Computed values

Crystal & Symmetry & System & measured & Method & Remark & Result \\
\hline
monoclinic In$_{4}$NP$_{2}$As & Pm, #6 & - & - & r2SCAN meta-GGA & - & minimum optical phonon frequency ω$_{min}$ at the Γ point (imaginary modes negative) 47.36 cm⁻¹ \\
AuCu & P213 & - & AuCu (P4/mmm): volume 14.39 Å³/atom (diffraction) & HSE12 & - & mean atomic volume 15.2 Å3/atom \\
monoclinic Mg$_{2}$SiGeO$_{6}$ & C2/m, #12 & - & - & GGA-PBEsol & - & minimum optical phonon frequency ω$_{min}$ at the Γ point (imaginary modes negative) 151.7 cm⁻¹; average electronic part of the relative permittivity 3.715; static refractive index n(0) averaged over directions 1.927 \\
NbZrAg & I4mm & - & - & optB88-vdW & - & mean atomic volume 19.5 Å3/atom \\
tetragonal SrCa$_{2}$Zn & P4/mmm, #123 & - & - & HSE12s & - & Debye temperature (elastic) 210.3 K \\
hexagonal TaZrN$_{2}$ & P$\bar{6}$2m, #189 & - & - & PET-OMAD-S (machine-learned potential) & - & formation energy -1.47 eV per atom \\
monoclinic Y$_{3}$LuB$_{4}$ & Cm, #8 & (001) plane strained biaxially by -1.6% & - & GGA-PBEsol & - & minimum optical phonon frequency ω$_{min}$ at the Γ point (imaginary modes negative) 115.6 cm⁻¹ \\
triclinic Li$_{2}$ReBr$_{4}$Cl$_{2}$ & P$\bar{1}$, #2 & - & - & optB86b-vdW & not the ground state & magnetic moment 0.33 μB per atom \\